| crystal | space group | system | functional | remark | result | measured |
|---|---|---|---|---|---|---|
| AlN (wurtzite, P6_3mc) | - | (0001) layer, +2% biaxial strain, lowest polarization-inversion path found with no constraint on the path, 48 formula units | HSE06 on r²SCAN+rVV10 geometries | not checked against measurements | switching barrier Eb 84.4 meV per formula unit | - |
| the gas-phase dissociative electron attachment e⁻ + CoH(CO)2 → Co(CO)2 + H⁻ | - | - | r²SCAN-D4//ωB97X-D3(BJ) | not checked against measurements; the double hybrid and the other functionals disagree | Eth (thermochemical, 0 K) 1.51 eV | - |
| Ti(HI)(NH)* formation from Ti(NH2)I* on N/Ti-terminated TiN(100) | - | - | r²SCAN+rVV10//rev-vdW-DF2 | this method puts whole depositions too far uphill | reaction energy for separately adsorbed reactants and products 2.93 eV | - |
| MoSi2 | I4/mmm | free-standing 1.81 nm thick (110) film, 8 atomic layers, with 5.6 F atoms/nm² adsorbed in an ordered layer on the top face | PBEsol on rescaled r²SCAN geometries | not checked against measurements | energy of adsorption per fluorine atom from 1/2 F2, negative when bound, neglecting zero-point vibrations -3.61 eV | - |
| H-passivated Ge(100)-2×1 surface made up of H–Ge–Ge–H dimers | - | band of the wag of CH2 bonded to C and N (mixed with the umbrella of CH3 bonded to C; 3 modes per cell) at the reacting site after the step Ge-H* + Hf(NEtMe)4 → Ge-Hf(NEtMe)3* + HNEtMe, 1.3 nm² surface cell | PBEsol | the product may have lower forms | intensity-weighted mean harmonic frequency 1313 cm-1 | - |
| amorphous Al2O3 with 7.2×10¹⁴ OH/cm² | - | reaction O-[C4H12NSi]* + AlMe3 → O-AlMe2* + [C4H12NSi]Me (AlMe3 = trimethylaluminium) at a full inhibitor layer of bis(dimethylamino)dimethylsilane (bound by SiMe2(NMe2)2 + H* → SiC4H12N* + C2H7N; 1.8 per nm²), less one molecule per cell,, 1.11 nm² supercell, gas pressure 10 Pa | transition-state theory on ωB97M-V//r²SCAN+rVV10 | not checked against measurements; from a constrained structure, not a true saddle; one patch of a glass that a learned potential made; other bonds change too; the slab has a lower form; with estimated vibrations | log10(r_net / s⁻¹) per site at 150 °C, competing reactions neglected -3.0; log10(r_net / s⁻¹) per site at 250 °C, competing reactions neglected 0.0; log10(r_net / s⁻¹) per site at 350 °C, competing reactions neglected 1.0 | - |
| Li2PdAl | No. 216 | - | PBEsol | - | a 6.0355 Å | a = 6.033 Å (diffraction) |
| an extra Ti atom in amorphous TiSi | - | relaxed from the largest voids, mean over sites | r2SCAN | a learned potential made the glass | Ti Bader charge at the local minimum 1.06 e; volume assigned to titanium at rest by Bader partitioning of the charge density 11.0 Å3; magnetic moment of Ti at its equilibrium site 0.0 Bohr magnetons; minimum interatomic distance to Ti at its resting site 2.46 Å | - |
| Cu2O(100) with 5.6 bridging OH per nm² (a model of copper's native oxide) | - | reaction Ru(EtCp)2 → C14H17Ru* + H* (by C-H scission, and then H2O leaves to the gas; Ru(EtCp)2 = bis(ethylcyclopentadienyl)ruthenium) at a full inhibitor layer of acetic acid (bound by AcOH + OH* → C2H3O2* + H2O; 5.6 per nm²), less one molecule per cell,, 1.43 nm² cell | r²SCAN+rVV10 | - | qB(reacting Cu, TS) from Bader charge analysis 0.60 e; qB(reacting O, TS) from Bader charge analysis -1.21 e; qB(reacting C, TS) from Bader charge analysis -0.42 e; qB(reacting H, TS) from Bader charge analysis 0.43 e | - |
| C + Te system (two neutral atoms in free space) | - | most stable electronic state found, E = 0 for the dissociated atoms | scalar-relativistic Hartree-Fock | not checked against measurements | V(r = 0.45 Å) 914.6 eV; V(r = 0.5 Å) 685.7 eV; V(r = 0.6 Å) 394.1 eV; V(r = 0.7 Å) 236.6 eV; V(r = 0.8 Å) 148.4 eV; V(r = 0.9 Å) 97.00 eV | - |
| Al(C2H5)F2* → AlF2* + C2H5* on Al/Co-terminated CoAl(110) | - | - | harmonic transition-state theory on optB88-vdW//rev-vdW-DF2 | the same calculation in rev-vdW-DF2 missed its lab check on barriers; an earlier saddle may be higher; no saddle was found on the path | base-10 logarithm of the forward reaction rate constant in s⁻¹ at 200 °C 9.7; base-10 logarithm of the forward reaction rate constant in s⁻¹ at 300 °C 10.3; base-10 logarithm of the forward reaction rate constant in s⁻¹ at 400 °C 10.7; log10 of the reverse rate constant in s⁻¹ at 300 °C, per site at unit coverages 9.3; reactive sticking coefficient at 300 °C (log10) 0.0 | - |
| methylated amorphous SiO2 as a model for SiOCH, with 2.8 Si–CH3 nm⁻² and 1.4 OH nm⁻² | - | (diisopropylamino)silane adsorbed, surface cell area 1.45 nm² | r²SCAN+rVV10 | one patch of a glass that a learned potential made; the slab may have a lower form | adsorption-induced dipole moment per cell, positive if its positive end points away from the surface 0.12 e Å; ΔE_ZPE of adsorption 0.06 eV; adsorption entropy from harmonic vibrational frequencies at 250 °C and 1 bar -204 J/(mol K) | - |
| non-crystalline InGaZnO4 | - | O atom (of a hydroxyl; neighbours Ga at 1.87 Å (which has 4 O), In at 2.27 Å (5 O); H at 0.993 Å; 0.99 Å from the defect) at an O vacancy holding two H (charge +2; as one H on metal and a hydroxyl; the missing O was bonded to 3 In and 1 Ga; nearest metals In at 2.1 Å, In at 2.2 Å, Ga at 2.3 Å, In at 2.4 Å and Ga at 3.4 Å) | HSE06 ΔSCF on r²SCAN geometries | a learned potential made the glass; without the cell's charged background, about 0.2 eV higher per unit of positive charge | ΔEB(O 1s) with respect to the pristine-film O average 1.32 eV | - |
| AlN (wurtzite), B content 8.33% and Gd content 8.33% of cation sites | - | zero stress, one Al40B4Gd4N48 special quasirandom structure (SQS) | r²SCAN+rVV10 | - | effective CN of N 3.4; d_mean(N), bond length 1.843 Å | - |
| Si2H6 adsorbed on Si-terminated Mo3Si(110) | - | - | rev-vdW-DF2 | an adsorbate has partly split | smallest bond length between Si of the adsorbate and Mo of the surface 2.55 Å; shortest bond from adsorbate Si to surface Si 2.46 Å; smallest bond length between H of the adsorbate and Mo of the surface 1.84 Å; smallest bond length between H of the adsorbate and Si of the surface 1.75 Å; longest Si-H bond length in the adsorbate 1.67 Å; r(Si–Si) within the adsorbate 2.78 Å | - |
| hcp Ru | - | substitutional palladium dopant (Pd_Ru) | RPBE | the same calculation in PBEsol missed its lab check | P_min, lowest principal value of the elastic dipole tensor Pij (P > 0 for expansion) 2.2 eV; P2, elastic dipole tensor eigenvalue with P1 ≤ P2 ≤ P3 (positive for expansion) 2.2 eV; elastic dipole tensor, max. principal value (> 0 for expansion) 3.3 eV | - |
| formation of RhH(NH2)Cl(CO) from RhCl(CO) and NH3 by gas-phase oxidative addition | - | - | PW6B95-D3(BJ)//ωB97X-D3(BJ) | the same calculation in ωB97M-V missed its lab check on activation energies | activation enthalpy at 298 K relative to the separated reactants on the triplet surface 117.0 kJ mol⁻¹ | - |
| the gas-phase dissociation TiCl(OMe) → Ti(OMe) + Cl | - | - | PBE0-D3(BJ)//ωB97X-D3(BJ) | not checked against measurements; a ground state's spin is unsure | bond cleavage energy at 0 K 5.21 eV | - |
| amorphous InGaZnO_x (In/Ga/Zn molar ratio 3/1/2) | - | In atom (with a share of the trapped electrons; neighbours O at 2.11, 2.18 and 2.29 Å; nearest metal Zn at 2.67 Å; 4.36 Å from the defect) at interstitial H (charge -1; as a hydroxyl; nearest metals Ga at 2.3 Å, In at 2.7 Å, In at 2.7 Å, Zn at 3.1 Å and In at 3.2 Å) | LAK on r²SCAN geometries | such values missed their lab check, which had only other elements; a learned potential made the glass; metals trap two of the electrons, and in HSE06 such forms are almost never as stable as charge +1; includes a lasting rearrangement of the glass | nuclear quadrupole interaction constant C_Q(¹¹⁵In) -380 MHz; quadrupolar asymmetry 0.71 | - |
| clean c-TaN(100) with a distorted structure | - | surface Ta atom (bonded to 5 N, and to O of the adsorbate; 0.7 Å below the adsorbate-free surface's top heavy atom; one of 2 alike) beside intact adsorbed Mo(CO)6, θ = 0.65 nm⁻² | r²SCAN on r²SCAN+rVV10 geometries | the thin slab distorts; the surface is metastable, as it has a lower form | ground-state QTAIM charge of Ta 1.99 e; Bader atomic charge q(Ta) in the core-hole final state, hole charge counted 1.50 e | - |
| N on O's site in amorphous In-Ga oxide (In:Ga = 2:1) | - | at an O site originally bonded to Ga at 1.86 Å, Ga at 1.94 Å, In at 2.26 Å, Fermi level at the conduction band minimum, against ½N2 and ½O2 | HSE06 | a learned potential made the glass; not checked against measurements, and a related check on crystals missed; a single hole may be bound too weakly; one site in one model | ΔEf (charge 0) 4.77 eV | - |
| organosilicate glass (SiCOH) with 25% of its bridges as Si-CH2-Si (Si32C16O48H32 model) | - | reaction Si-O + HF → Si-F + H-O of one molecule with one Si-O bond, transition state for attack on a representative 1.63 Å Si–O bond, attacked Si coordinated by 4 O, leaving O by 2 Si at 128° to that bond | r²SCAN+rVV10 | the glass is a bond-switching model | imaginary normal-mode frequency with the remainder of the glass matrix immobilized 316 cm-1; Si–O distance for the scissile bond (attacked to departing atom) 1.80 Å; Si–F distance (attacked atom to the molecule's F) 1.95 Å; separation between the incoming molecule's F and the transferred H 1.30 Å; r(leaving O···transferred H) 1.09 Å | - |
| 180° polarization domain wall on (11-20) in wurtzite-structure Al0.667Sc0.167Ga0.167N | - | armchair 180° wall, one random site decoration, 240 sites | PBEsol on r²SCAN+rVV10 geometries | not checked against measurements | domain wall energy 249 mJ/m²; mean Eb for domain wall motion by one step, wall kept flat 229 mJ/m² | - |
| the aqueous reaction H3PO4 + SiF(OH)3 → H2O + SiF(OH)2(OP(O)(OH)2) | - | undissociated molecules at 1 mol/L in pure water, no explicit solvent | ωB97M-V/SMD//B3LYP-D4 | checked against only a few measurements | change in Gibbs energy on reaction at 25 °C 13.5 kJ mol⁻¹; electronic reaction energy -4.9 kJ mol⁻¹ | - |